Ti4CN3 (Pm-3m, No. 221) was studied in DFT-r2SCAN, where its electronic density of states near the Fermi level (within about 0.2 eV) equals 0.354 states/eV per atom, its G_VRH equals 217.9 GPa, its E_Hill equals 522.1 GPa, its elastic tensor component C11 equals 625.4 GPa, its elastic tensor component C12 equals 119.3 GPa and its elastic tensor component C44 equals 197.3 GPa. Within DFT-PBEsol, CdI2-type palladium ditelluride (biaxially strained by +3.6% in the (0001) plane) (remark: without LO-TO splitting) is found to have an ω_max(Γ) of 168 1/cm. InSc2YN4 (I4/mmm, No. 139) (+1.5% axial strain in the [100] direction) was studied in revPBE, where its computed direct band gap equals 0.706 eV. Within DFT-PBE, Ag6TeSe5 (P3m1, No. 156) (biaxially strained by -4.5% in the (0001) plane) is found to have an electronic density of states near the Fermi level (within about 0.4 eV) of 0.348 states/eV per atom, an E_strained − E_unstrained of 24.75 meV per atom and an avg. in-plane stress (+ = tension) of -3.271 GPa. Within GFN1-xTB (tight binding), SiGe7 (Amm2) (-1% uniaxial strain along [010]) is found to have a frequency of the lowest Γ-point optical mode (negative values denote imaginary frequencies) of 47.59 1/cm. Within DFT-PBEsol, Ta4HfC2N3 (R3m, No. 160) (at 8 gigapascals) is found to have an atomic volume of 10.6 Å3/atom. C2Si (P3m1, No. 156) (biaxially strained by -1.2% in the (0001) plane) was studied in DFT-PBE, where its frequency of the lowest Γ-point optical mode (negative values denote imaginary frequencies) equals 226.9 1/cm, its relative permittivity εr (electronic contribution, averaged over directions) equals 7.039, its direction-averaged n(0) equals 2.653 and its birefringence (ne − no) equals -0.017. Ta3Al5 (Pmmm) was studied in optB86b-vdW, where its electronic density of states near the Fermi level (within about 0.2 eV) equals 0.489 states/eV per atom. RbKCa2F6 (Fm-3m) (+1% uniaxial strain along [001]) was studied in PET-OMat-S (machine-learned potential), where its atomic volume equals 18.3 Å3/atom. ZnHg3SSe3 (R3m, No. 160) was studied in DFT (LDA), where its computed band gap Eg equals 0.00 eV. CsNaHI (P4mm) was studied in DFT-PBE, where its atomic volume equals 38.1 Å3/atom. VTiC2 (R-3m, No. 166) (biaxially strained by +1% in the (11-20) plane) was studied in DFT-r2SCAN, where its atomic volume equals 9.6 Å3/atom. Within DFT-PBE, hcp palladium (P63/mmc, No. 194) is found to have a bulk modulus of 167 GPa. Measurements on Pd (Fm-3m) find a bulk modulus of 180.8 GPa (298 K, isothermal). Ti2CaBaO6 (P4mm, No. 99) (biaxially strained by -2% in the (001) plane) was studied in DFT-PBE, where its lattice strain perpendicular to the (001) planes equals 8.008 %. CrB-type AlHf (at 20 gigapascals) was studied in DFT-r2SCAN, where its cell length a equals 3.089 angstrom, its lattice parameter b equals 10.40 angstrom, its c lattice constant equals 4.112 angstrom, its density equals 10.33 g/cm3, its average nearest-neighbor distance equals 2.630 angstrom and its shortest Hf nearest-neighbour distance equals 2.749 angstrom. Experimentally, AlHf (Bf type, Cmcm) at ambient pressure has a density of 8.97 g/cm³ (powder, directly measured density). Experimentally, AlHf (Cmcm) has a = 3.253, b = 10.822, c = 4.28 Å (on the paper's own axes). HfZrTi2S8 (Pm) (-3.6% biaxial strain in the (001) plane) was studied in DFT-PBEsol, where its maximum first-shell bond length around sulfur equals 2.891 angstrom and its lattice strain perpendicular to the (001) planes equals 4.130 %. Within DFT-PBE, Hf2CN (R-3m, No. 166) (-0.5% axial strain in the [100] direction) is found to have a mean transverse normal strain of 0.107 %. WS3 (P4/ncc) was studied in DFT-HSE06, where its computed direct band gap equals 1.468 eV. Within SevenNet-l3i5 (machine-learned potential), GaAuSe2 (P3m1, No. 156) is found to have a G_VRH of 7.07 GPa, an E_Hill of 20.17 GPa, an elastic tensor component C11 of 51.67 GPa, an elastic tensor component C12 of 39.06 GPa, an elastic tensor component C13 of 41.15 GPa and an elastic tensor component C33 of 82.04 GPa. Within PBEsol+D3, wurtzite-derived magnesium germanium nitride is found to have an electron effective mass of 0.24 m_0. In2ScYN4 (C2/m, No. 12) was studied in DFT (LDA), where its atomic volume equals 12.4 Å3/atom. L12 FeNi3 was studied in PW91, where its elastic tensor component C12 equals 154.2 GPa, its elastic tensor component C44 equals 124.8 GPa, its highest spin magnetic moment among all atomic sites equals 2.847 Bohr magnetons, its ν (Hill average) equals 0.293, its longitudinal wave speed cL in a polycrystal equals 6.067 km/s and its aggregate shear-wave velocity VS equals 3.281 km/s. As measured, it has a C12 of 148 GPa (298 K), a C44 of 124 GPa (298 K) and an ordered moment of 2.97 μB (Cu3Au type, for Fe, ordered, neutron diffraction). Within PBE+D3, anatase-type stannic oxide is found to have an energy relative to the P6222 phase of -381.4 meV per atom. Within PET-OMat-S+D3(BJ) (machine-learned potential), In3PAsSb (Cm, No. 8) is found to have an E_form of -0.11 eV atom⁻¹.